First-principles data

r2SCAN gives LaPd2Al2 (I4/mmm) a heat of formation of -0.87 eV atom⁻¹.
HSE06 gives Sr4CaO5 (I4/m) a theoretical Eg^dir of 4.98 eV and a ρ of 4.75 g/cc.
r2SCAN predicts that Y2WO6 (C2/m) has a bulk modulus of 123 GPa.
r2SCAN+rVV10 gives Ba(OH)2 (P21) an atomic volume of 12.0 Å³/atom. In experiments on Ba(OH)2 (P21/c), the volume is 12.65 Å³/atom (10 K, diffraction).
r2SCAN+D4 predicts that Hg4O2BrF (C2) has a ρ of 9.64 g/cc and an energy relative to competing phases of 32 meV atom⁻¹.
HSE06 predicts that Pt2SeCl2 (Imm2) has a theoretical band-gap energy of 0.00 eV.
r2SCAN gives Mg2In2Pb (I4/mmm) a heat of formation of -0.06 eV atom⁻¹.
r2SCAN gives BaHgIn3 (I4mm) a heat of formation of -0.51 eV atom⁻¹.
DD-r2SCANH with spin-orbit coupling predicts that KTaF6 (Cmme) has an energy by which the lowest direct gap exceeds the band gap with the DD-r2SCANH functional of 0.00 eV.
r2SCAN+rVV10 gives NaBaSb (P63/mmc) a heat of formation of -1.03 eV atom⁻¹.
r2SCAN gives Ba2Fe2O5 (Cm) an atomic volume of 16.1 Å³/atom.
r2SCAN predicts that B2 TiCo has a largest atomic magnetic moment of 1.41 μ_B, a magnetization of 0.39 T, an absolute DOS spin polarization at EF of 66 % and a ferromagnetic stabilization energy relative to the lowest competing magnetic order of 84 meV per magnetic atom.
PBE gives InCrO3 (Pnma) a bulk modulus of 188 GPa.
r2SCAN predicts that Ba2TaO3N (Cmme) has an ε∞ (r2SCAN) of 5.31.
r2SCAN predicts that Na3Gd2Ir2O8 (P2) has a largest atomic magnetic moment of 6.82 μ_B and a magnetization of 0.06 T.
r2SCAN gives SrGeIrO6 (P312) a heat of formation of -1.72 eV atom⁻¹.